crystal & space group & case & functional & remark & result & lab value \\
\hline
beta-Si3N4 & P63/m & (0001) surface, 4.4 Å film & PBE0@PBE & - & electron affinity χ 3.80 eV & Si3N4 (amorphous): electron affinity 2.1 eV \\
Cd5S2Se2Te & I-4m2 & (100)-oriented surface, film 8.6 angstroms in thickness & r2SCAN meta-GGA & - & electron affinity χ 4.12 eV & - \\
WMoSi4 & C2/m & (100)-oriented surface, film 11.7 angstroms in thickness & DFT (PBE) & doubtful: it includes the strain energy of another functional's geometry & specific surface energy 2.48 J m⁻² & - \\
Be2CdZnTe3Se & Cm & - & revPBE+D3 & - & ΔHf -0.32 eV/atom & - \\
In3PAsSb & Imm2 & (100)-oriented surface, film 6.5 angstroms in thickness & HSE06 hybrid DFT & - & electron affinity χ 4.30 eV & - \\
CrFeTe2 & P3m1 & - & PET-OMat-S (machine-learned potential) & - & ΔHf 0.01 eV/atom & - \\
β-tin-type InSb & I-4m2 & (100)-oriented surface, film 5.8 angstroms in thickness & PBEsol+D3(BJ) & doubtful: it includes the strain energy of another functional's geometry & specific surface energy 0.62 J m⁻² & - \\
HgZn2S3 & P63mc & neutral zinc vacancy (site 1 of 2), 36-atom supercell & DFT (PBE) & - & average outward breathing displacement of the defect's nearest neighbours 0.023 Å; displacement d_max of the most displaced host atom 0.123 Å & - \\
CrNbO4 & I-4m2 & (100)-oriented surface, film 5.8 angstroms in thickness & AM05 & - & work function Φ 4.39 eV & - \\
Sc4FeCo3Rh4 & P2/m & - & DFT (PBE) & - & mass per unit volume 7.501 g/cm^3; mean nearest-neighbour distance 2.589 Å; lattice constant a 4.811 Å; length of lattice vector b 5.306 Å; c-axis length 7.148 Å; conventional-cell β 91.23 degrees & - \\
MnFePtNi & R3m & (11-20)-oriented surface, film 4.0 angstroms in thickness & MACE-MPA-0 (machine-learned potential) & not the ground state & specific surface energy 1.99 J m⁻² & - \\
TaS2 & - & two-dimensional structure & RPBE & - & work function Φ 4.92 eV & - \\
Hf2ZrSe3Te3 & Cm & two-dimensional structure, 2L & DFT-LDA & - & work function Φ 5.20 eV & - \\
CdO & Fm-3m & (001)-oriented surface, film 14.1 angstroms in thickness & r2SCAN meta-GGA & - & mean nearest-neighbour distance 2.358 Å; geometric slab thickness excluding atomic radii 11.83 Å; shortest interatomic contact 2.350 Å & - \\
Sr2ZrTiO6 & I4/m & - & DFT (PBEsol) & - & ΔHf -3.33 eV/atom & - \\
SiGe & I-4m2 & - & DFT (PBE) & - & theoretical smallest direct gap 0.546 eV & - \\
GaAlS3 & R-3 & - & r2SCAN meta-GGA & doubtful: it includes the strain energy of another functional's geometry & ΔHf -0.94 eV/atom & - \\
brucite (H2MgO2) & - & two-dimensional structure, 1 ML & r2SCAN+rVV10 & - & thickness between the outermost atoms 3.972 Å; lattice constant a 3.128 Å & - \\
FeB-type TiSi & Pnma & (001) surface, 10.0 Å film & DFT (PBE) & - & specific surface energy 2.42 J m⁻² & - \\
Ge4Se3S & - & two-dimensional structure & revPBE & - & VBM depth below vacuum 4.49 eV & - \\
HfSnS2Se2 & P3m1 & substitutional fluorine impurity at the sulfur site (next to 3 Hf), site fraction 1/8 & r2SCAN+D3(BJ) & - & substitution energy -1.32 eV & - \\
Si2CN4 & Aea2 & neutral silicon vacancy, 28-atom supercell & DFT (PBE) & - & total spin moment per cell 4.001 Bohr magnetons & - \\
InGaAlP3 & Imm2 & (010) surface, 7.9 Å film & HSE06@PBE & - & theoretical energy gap 1.92 eV & - \\
SbSBr & Pnma & neutral bromine self-interstitial, 24-atom supercell & PBE+D3(BJ) & - & theoretical maximum bandgap in the neighbourhood of the Fermi energy 1.032 eV; theoretical gap between the highest occupied and lowest unoccupied levels 0.000 eV & undoped SbSBr (Pnma): optical gap 2.22 eV (optical absorption) \\
YSc2N3 & C2/m & (010) surface, 9.9 Å film & RPBE & - & VBM depth below vacuum 2.36 eV & - \\
Mn2FeNi & P4/mmm & - & DFT-LDA & - & lowest Γ-point phonon frequency excluding acoustic modes (imaginary reported as negative) 215.2 cm⁻¹ & - \\
ferroelectric orthorhombic HfO2 & - & (100)-oriented surface, film 10.4 angstroms in thickness & DFT (PBE) & doubtful: it includes the strain energy of another functional's geometry & specific surface energy 1.28 J m⁻² & - \\
Hg3Zn3Se3Te2S & P31m & - & r2SCAN+D3(BJ) & - & conduction-band effective mass 0.05 m0 & - \\
Mg3ZnO4 & C2/m & (010)-oriented surface, film 4.5 angstroms in thickness & HSE06@PBE & - & theoretical energy gap 2.33 eV & - \\
M'-YTaO4 & - & substitutional nitrogen impurity at the oxygen site (4-fold site), 6.25% N substitution & HSE06@PBE & - & theoretical maximum bandgap in the neighbourhood of the Fermi energy 2.829 eV; theoretical gap between the highest occupied and lowest unoccupied levels 2.234 eV; total spin moment per cell 1 Bohr magnetons; largest local spin magnetic moment μ_spin 0.224 Bohr magnetons & YTaO4 (P2/c): optical gap 5.1 eV (at an unstated temperature, from absorption and luminescence, on a powder) \\
In2SeS & Pmn21 & - & PET-OMat-S (machine-learned potential) & doubtful: it relaxed to a cell whose proportions differ from the given one's by over 8% & lowest Γ-point phonon frequency excluding acoustic modes (imaginary reported as negative) 36.04 cm⁻¹ & - \\
Ir2PdNiSi4 & Pm & - & DFT (PBEsol) & - & DOS within ~0.4 eV of EF 0.262 states/eV per atom & - \\